Calculated properties

hexagonal tungsten disulfide (WS2) in No. 194 | PET-OMat-S+D3(BJ) (machine-learned potential) | formation energy from the elements -1.0 eV atom⁻¹ [measured: formation enthalpy -62 kcal/mol (298 K)]
Sc2In2GaN5 in Cm, neutral N vacancy (site 2 of 5), 30-atom cell, from the pure elements | r²SCAN | defect formation energy 2.9 eV
SrCu2S2 in I4/mmm, P substituting for S, 1 in 10 | r²SCAN | ΔE_sub 1.5 eV
MoP in P-6m2, (11-20) surface, 6.4 Å film | PW91 | workfunction 4.6 eV
Al3GaO6 in Cm | PBE | calculated Eg 3.7 eV [measured: Al3GaO6 (alloy, R-3c): band gap 7.88 eV (film, XPS energy-loss onset)]
MoSeS in P-3m1, As substituting for S (site 1 of 2), 1 in 12 | PET-OMat-S+D3(BJ) (machine-learned potential) | ΔE_sub 1.6 eV
1T-platinum diselenide in No. 164, two-dimensional structure, 3 monolayers | PBE+D3(BJ) (remark: doubtful) | N(E) within ~0.2 eV of EF 0.167 states/eV per atom
PtZrS2Se2, two-dimensional structure | r²SCAN (remark: doubtful) | EA 5.0 eV
rhombohedral GaScSb2 in No. 166 | PBEsol | N(E) within ~0.4 eV of EF 0.634 states/eV per atom
zinc-blende indium antimonide in No. 216 | PBEsol (remark: doubtful: the k-mesh, or the interpolation on it, may be too coarse) | θD^el 156.3 K [measured: Debye temperature 200 K (zincblende, from elastic constants)]
body-centered tetragonal indium(101), film 13.5 angstroms in thickness | MACE-MPA-0 (machine-learned potential) (remark: doubtful) | surface energy σ 0.3 J/m2 [measured: In (I4/mmm): mean surface energy 0.63 J/m² (generally measured just below melting point)]
rhombohedral AlGa2InO6 in No. 146, germanium substitutional on gallium (site 2 of 2), substituted fraction x = 1/8 | RPBE (remark: doubtful: it includes the strain energy of another functional's geometry) | ΔE_sub 1.8 eV